Computed values

compound; space group; observed; method; remark; formation energy [eV per atom]
CsCl-type AlIr; -; formation enthalpy -185.5 kJ/mol (powder, direct synthesis calorimetry); DFT-PBEsol; -; -0.93
ordered Sc0.5In0.5N; P3m1; -; PET-OMat-S (machine-learned potential); -; -0.83
Al3Rh2Ir; P-3m1; -; MACE-MPA-0 (machine-learned potential); -; -1.06
ZrMo2N3; P6322; -; PET-OMAD-S (machine-learned potential); -; -0.95
ordered TiSi0.5Ge0.5; P-6m2; -; revPBE; doubtful: it includes the strain energy of another functional's geometry; -0.37
RuGe; Pm-3m; -; optB88-vdW; doubtful: it includes the strain energy of another functional's geometry; -0.14
La2YLuO6; Cm; -; MACE-MPA-0 (machine-learned potential); -; -3.61
SnCs2GeCl6; P4/mmm; -; PET-OMat-S (machine-learned potential); -; -1.56